monoclinic iron thiophosphate (FePS$_{3}$) (No. 12)
functional: rev-vdW-DF2
remark: not the ground state
lattice parameter along the a axis: 5.853 Å
lattice constant b: 10.30 Å
unit cell dimension c: 6.529 Å
D$_{calc}$: 3.234 g/cm3
average nearest-neighbour interatomic distance: 2.119 Å
β angle of the conventional unit cell: 107.3 °
experimental value: a = 5.939, b = 10.296, c = 6.716 Å (monoclinic layered, powder XRD, on the paper's own axes), density 3.1 g/cm³ (X-ray density, X-ray diffraction)

tetragonal Co$_{9}$HgTlPb (No. 107)
functional: DFT-PBE
lattice parameter along the a axis: 3.786 Å
unit cell dimension c: 22.87 Å

tetragonal Pt$_{2}$Cu$_{3}$Al$_{5}$ (No. 123), biaxially strained by -1.5% in the (001) plane
functional: DFT-PBE
lattice parameter along the a axis: 3.096 Å
unit cell dimension c: 14.46 Å
D$_{calc}$: 8.576 g/cm3
average nearest-neighbour interatomic distance: 2.610 Å
minimum distance from Pt to its nearest neighbors: 2.636 Å
distance from Pt to its farthest first-shell neighbor: 3.096 Å

tetragonal ordered Hf$_{0.5}$Zr$_{0.25}$Ti$_{0.25}$O$_{2}$ (No. 111), biaxially strained by +1.2% in the (001) plane
functional: DFT-r2SCAN
lattice parameter along the a axis: 5.099 Å
unit cell dimension c: 5.018 Å
D$_{calc}$: 7.941 g/cm3
average nearest-neighbour interatomic distance: 2.001 Å
minimum distance from Zr to its nearest neighbors: 2.096 Å
distance from Zr to its farthest first-shell neighbor: 2.358 Å

rhombohedral Sb (R-3m)
functional: DFT-PBEsol
lattice parameter along the a axis: 4.327 Å
unit cell dimension c: 11.04 Å
D$_{calc}$: 6.779 g/cm3
average nearest-neighbour interatomic distance: 2.932 Å
minimum distance from Sb to its nearest neighbors: 2.932 Å
distance from Sb to its farthest first-shell neighbor: 3.292 Å
experimental value: a = 4.296, c = 11.24 Å (hexagonal axes, x-ray diffraction), density 6.69 g/cm³ (grey)

monoclinic Tl$_{2}$SrPbI$_{6}$ (No. 12), biaxially strained by -1.5% in the (001) plane
functional: DFT-r2SCAN
lattice parameter along the a axis: 15.11 Å
lattice constant b: 4.631 Å
unit cell dimension c: 12.11 Å
D$_{calc}$: 5.745 g/cm3
average nearest-neighbour interatomic distance: 3.287 Å
minimum distance from I to its nearest neighbors: 3.225 Å

orthorhombic ordered TaW$_{0.5}$Mo$_{0.5}$C$_{2}$ (No. 38), biaxially strained by -3% in the (010) plane
functional: DFT-r2SCAN
lattice parameter along the a axis: 2.883 Å
lattice constant b: 5.771 Å
unit cell dimension c: 10.01 Å
D$_{calc}$: 13.76 g/cm3
average nearest-neighbour interatomic distance: 2.172 Å
minimum distance from C to its nearest neighbors: 2.157 Å

trigonal zinc silicon nitride (ZnSiN$_{2}$) (No. 156), biaxially strained by +1.2% in the (0001) plane
functional: DFT-PBEsol
lattice parameter along the a axis: 3.080 Å
unit cell dimension c: 5.182 Å
D$_{calc}$: 4.737 g/cm3
average nearest-neighbour interatomic distance: 1.789 Å
minimum distance from N to its nearest neighbors: 1.659 Å
distance from N to its farthest first-shell neighbor: 2.089 Å

paraelectric LN, at 5 gigapascals
functional: DFT-PBE
lattice parameter along the a axis: 5.168 Å
unit cell dimension c: 13.64 Å
D$_{calc}$: 4.668 g/cm3
average nearest-neighbour interatomic distance: 1.948 Å
minimum distance from Nb to its nearest neighbors: 1.984 Å
distance from Nb to its farthest first-shell neighbor: 1.984 Å
experimental value: LiNbO3 (R-3c) at ambient pressure: a = 5.138, c = 13.499 Å (diffraction); LiNbO3 (R3c) at ambient pressure: density 4.64 g/cm³ (298 K)

HfZrO4 (Cmmm)
functional: DFT-PBEsol
lattice parameter along the a axis: 6.827 Å
lattice constant b: 6.842 Å
unit cell dimension c: 3.220 Å
D$_{calc}$: 7.368 g/cm3
average nearest-neighbour interatomic distance: 2.080 Å

InGa2AlO6 (R3), R3 order with 54% unlike pairs
functional: DFT-PBE
lattice parameter along the a axis: 5.123 Å
unit cell dimension c: 13.77 Å
D$_{calc}$: 6.005 g/cm3
average nearest-neighbour interatomic distance: 1.951 Å

orthorhombic Zr$_{3}$N$_{2}$O$_{3}$ (No. 63), biaxially strained by +2.4% in the (001) plane
functional: DFT-PBE
lattice parameter along the a axis: 4.160 Å
lattice constant b: 10.95 Å
unit cell dimension c: 10.54 Å
D$_{calc}$: 4.838 g/cm3
average nearest-neighbour interatomic distance: 2.143 Å
minimum distance from O to its nearest neighbors: 2.123 Å

trigonal Ga$_{2}$AlP$_{3}$ (No. 156), -2.4% axial strain in the [1$\bar{1}$00] direction
functional: DFT-PBEsol
lattice parameter along the a axis: 3.796 Å
unit cell dimension c: 9.482 Å
D$_{calc}$: 3.582 g/cm3
average nearest-neighbour interatomic distance: 2.340 Å
minimum distance from Ga to its nearest neighbors: 2.337 Å
distance from Ga to its farthest first-shell neighbor: 2.360 Å

monoclinic RuIr$_{5}$ (No. 12)
functional: DFT-r2SCAN
lattice parameter along the a axis: 4.694 Å
lattice constant b: 8.134 Å
unit cell dimension c: 4.694 Å
D$_{calc}$: 20.88 g/cm3
average nearest-neighbour interatomic distance: 2.699 Å
β angle of the conventional unit cell: 109.5 °

orthorhombic ordered Zr$_{0.5}$Ti$_{0.5}$Si$_{2}$ (No. 59), biaxially strained by +1% in the (010) plane
functional: DFT-r2SCAN
lattice parameter along the a axis: 3.642 Å
lattice constant b: 3.597 Å
unit cell dimension c: 14.40 Å
D$_{calc}$: 4.427 g/cm3
average nearest-neighbour interatomic distance: 2.535 Å
minimum distance from Si to its nearest neighbors: 2.380 Å

trigonal TiSnS$_{2}$Se$_{2}$ (No. 156)
functional: PBE+D3(BJ)
lattice parameter along the a axis: 3.606 Å
unit cell dimension c: 11.74 Å
D$_{calc}$: 4.880 g/cm3
average nearest-neighbour interatomic distance: 2.546 Å
minimum distance from S to its nearest neighbors: 2.436 Å
distance from S to its farthest first-shell neighbor: 2.569 Å